compound  symmetry  case  expt.  method  remark  volume per atom [Å³ per atom]
gamma-Si3N4  Fd-3m  at 6 GPa  Si3N4 (P63/m) at ambient pressure: volume 10.42 Å³/atom (diffraction)  PET-MAD-S 1.6 (machine-learned potential)  -  8.1
HfZrSi₂O₈  C2/m  -  -  PBE+D3(BJ)  -  12.5
ordered Nb₀.₂₅Ta₀.₇₅Si  Pmmm  -  -  DFT-PBE  -  15.8
RuIr  P4/mmm  -  -  DFT (r2SCAN)  -  13.9
KCrV₂O₇  P2/c  -  -  PBE+U  -  12.8
AsSb  Cmc21  -  AsSb (R-3m): volume 25.35 Å³/atom (diffraction)  DFT (LDA)  -  25.1
L11 NiCu  -  at a pressure of 6 GPa  -  r2SCAN+rVV10  -  10.4
stishovite (SiO₂)  P4₂/mnm  at a pressure of 3 GPa  SiO2 (P42/mnm) at ambient pressure: volume 7.77 Å³/atom (diffraction)  SevenNet-l3i5+D3(BJ) (machine-learned potential)  -  7.8
RuOS  Cmmm  -  -  DFT-PBE  -  13.8
CdSb-type ZnSb  -  -  volume 24.41 Å³/atom (diffraction)  DFT (LDA)  -  23.3
Cd₂Cu₂S₃Se  Cm  -  -  SevenNet-l3i5 (machine-learned potential)  -  22.5
TaNbMo₂Co₈  P3m1  +2% uniaxial strain parallel to [11̄00]  -  DFT-PBEsol  -  12.0
rhombohedral MoS₂  -  -  volume 17.73 Å³/atom (diffraction)  DFT (LDA)  -  16.8
1T-HfSe₂  -  biaxial ε∥ = +1.5%, (0001) plane  -  r2SCAN+rVV10  -  25.8
ordered Sc₀.₇₅In₀.₂₅N  P4̄3m  biaxial ε∥ = +0.5%, (111) plane  -  DFT-PBE  -  15.1
BiNbSe4  Cmmm  -  -  DFT-PBE  -  28.8
KMgYN₂  P4̄m2  at a pressure of 2 GPa  -  MACE-MPA-0 (machine-learned potential)  -  20.3
MnSnO₃  R3c  biaxial ε∥ = +1%, (0001) plane  unstrained MnSnO3 (R-3): volume 12.02 Å³/atom (diffraction)  SevenNet-l3i5 (machine-learned potential)  -  12.4
Zr3RuN4  P-6m2  -  -  DFT-PBE  -  11.6
tetragonal WSi2  I4/mmm  -0.8% biaxial strain in the (001) plane  unstrained WSi2 (I4/mmm): volume 13.48 Å³/atom (diffraction)  MACE-MPA-0 (machine-learned potential)  -  13.3
B2 RhAl  Pm3̄m  at a pressure of 6 GPa  -  DFT (r2SCAN)  -  12.9
InN  -  biaxial ε∥ = -1.2%, (112̄0) plane  unstrained InN (P63mc): volume 15.39 Å³/atom (diffraction)  DFT-PBEsol  -  15.3
Ge3N4  I-43d  -  -  DFT-PBEsol  -  11.3
MnNi  P6̄m2  -  MnNi (P4/mmm): volume 11.89 Å³/atom (diffraction)  DFT (r2SCAN)  not the ground state; doubtful  10.4
cubic PbZrO3  Pm-3m  -  PbZrO3 (Pbam): volume 14.27 Å³/atom (100 K, diffraction)  DFT-PBEsol  -  14.2
AlB₇P₈  P6̄m2  -  -  PET-MAD-S 1.6+D3(BJ) (machine-learned potential)  -  16.8
M-YTaO₄  C2/c  -  YTaO4 (P2/c): volume 12.25 Å³/atom (diffraction)  PET-OMAD-S (machine-learned potential)  -  12.1
RhGe  P6₃/mmc  -  RhGe (Pnma): volume 15.01 Å³/atom (diffraction)  DFT-PBE  -  16.2
HfZrSn₃S₅Se₅  P3m1  -  -  PBE+D3(BJ)  -  23.6
Hf₂ZrMoN₄  P3m1  at a pressure of 5 GPa  -  DFT-PBEsol  -  11.2
KY₂AgO₄  C2/m  biaxial ε∥ = -1.6%, (010) plane  -  DFT-PBEsol  -  14.5
BaCaHf2O6  P4/mmm  at 3 GPa  -  PET-OMAD-S (machine-learned potential)  -  13.6